First-principles data

Ni6VTa in Cmmm, orthorhombic / SevenNet-0 (machine-learned potential) / lowest optical phonon at the zone centre (negative if imaginary) 70.78 cm⁻¹
AlRuW in I4mm, tetragonal / GGA-PBEsol / lowest optical phonon at the zone centre (negative if imaginary) 209.9 cm⁻¹ / resistivity from phonons at 300 K (in the basal plane) 13.88 μΩ cm / resistivity from phonons at 300 K (along c) 16.54 μΩ cm / electron-phonon coupling constant λ 0.353 / electrons' mean free path at 300 K 10.52 nm
Zn2AgCu3Y in Fmm2, orthorhombic / GAM / formation energy -0.09 eV per atom
Ni3Au in Pm-3m, cubic / MS-PBEl / volume 12.1 Å³ per atom
Mn6N in P-31m, -1.6% biaxial strain in the (0001) plane / r²SCAN (remark: without LO-TO splitting) / highest zone-center phonon frequency 682 cm⁻¹
L12 Mn3Ge, -1.2% uniaxial strain parallel to [001] / HSE06 (remark: doubtful) / lowest optical phonon at the zone centre (negative if imaginary) 151.0 cm⁻¹
Mg2NCl in R-3m, rhombohedral / HSE06 / theoretical smallest direct gap 3.614 eV
SrRhSn in P4/nmm, +3% uniaxial strain along [110] / MACE-MPA-0 (machine-learned potential) / lowest optical phonon at the zone centre (negative if imaginary) 60.85 cm⁻¹
Al3Cu3NbTa in P4mm, tetragonal, (001) in-plane biaxial strain of -1.5% / mBEEF / theoretical band gap 0.00 eV
CoV5 in P4/mmm, tetragonal / PBEsol+SOC / density of states within about 0.2 eV of the Fermi level 1.120 states/eV per atom
TiMo2Cu in F-43m / GGA-PBEsol (remark: without LO-TO splitting) / highest zone-center phonon frequency 242 cm⁻¹
GaAlY4Si4 in C2/m, monoclinic / AM05 / density of states within about 0.4 eV of the Fermi level 0.483 states/eV per atom / energy of mixing from Y2AlSi2 and Y2GaSi2 in the Immm structure 1.517 meV/atom
Fe4HfMg in F-43m, cubic / GGA-PBEsol / net magnetic moment 0.91 μB per atom
ZnBeS2 in Pmn2_1, orthorhombic / r2SCAN-L (remark: doubtful) / hole mass (harmonic mean over directions) 0.781 m_e
Al2CuTi in P4/mmm, tetragonal / WC / density of states within about 0.2 eV of the Fermi level 0.466 states/eV per atom / mean Fermi velocity 4.562 10⁵ m/s
ZnAgNiY in R3m, rhombohedral / vdW-DF-C09 / volume 17.7 Å³ per atom
Ge5SiN8 in F-43m, +0.75% biaxial strain in the (111) plane / PET-OMat-S (machine-learned potential) / energy relative to the unstrained cell 1.907 meV/atom / mean in-plane stress, positive in tension 4.088 GPa
GaSb3Se4Te2 in R3m, rhombohedral, (0001) in-plane biaxial strain of +1.6% / r2SCAN+rVV10 (remark: without LO-TO splitting) / highest zone-center phonon frequency 197 cm⁻¹
SnGe3 in P3m1, -3% uniaxial strain along [11-20] / GGA-PBEsol / volume 25.2 Å³ per atom
Au2RhHf in P4/mmm, tetragonal / SCAN / formation energy -0.62 eV per atom
RuIrLa4Ca4 in I4/mmm, tetragonal / mBEEF / density of states within about 0.4 eV of the Fermi level 0.908 states/eV per atom
ordered NbTe0.5Se1.5 in P3m1, trigonal / LDA / volume 21.1 Å³ per atom
GaYSr in P4/nmm, tetragonal / GGA-PBEsol / lowest optical phonon at the zone centre (negative if imaginary) 65.26 cm⁻¹
Ti2Ir in I4/mmm / rev-vdW-DF2 / elastic Debye temperature 414.0 K
InHf4ZnC2 in P-6m2, hexagonal / HSE06 / density of states within about 0.2 eV of the Fermi level 0.357 states/eV per atom
NbTi2Ru in P4/mmm / HSE06 (remark: doubtful: it includes the strain energy of another functional's geometry) / formation energy -0.46 eV per atom
L10 CoPt in P4/mmm / TM / net magnetic moment 1.13 μB per atom [experimental value: net moment 1.2 μB/atom]
BiNbLu2O8 in C2, monoclinic / GGA-PBEsol / lowest optical phonon at the zone centre (negative if imaginary) 80.08 cm⁻¹ / mean electronic relative permittivity 5.981 / long-wavelength refractive index (mean over directions) 2.446
Pd2Nb in I4/mmm, tetragonal / r²SCAN / formation energy -0.40 eV per atom
AlGa2InSb4 in P-42m, tetragonal / MACE-MPA-0 (machine-learned potential) / lowest optical phonon at the zone centre (negative if imaginary) 49.90 cm⁻¹
SnCuSr in P4/nmm, tetragonal / GGA-PBEsol / formation energy -0.44 eV per atom
ordered Ga0.75Al0.25N in P-43m, cubic, (001) in-plane biaxial strain of +1.6% / r²SCAN / lowest optical phonon at the zone centre (negative if imaginary) 185.8 cm⁻¹ / mean lattice thermal conductivity at 300 K 116.1 W/(m K) / lattice thermal conductivity across the c axis at 300 K 117.2 W/(m K) / lattice thermal conductivity along the c axis at 300 K 113.9 W/(m K) / mean lattice thermal conductivity at 300 K with a single isotope of each element 127.2 W/(m K)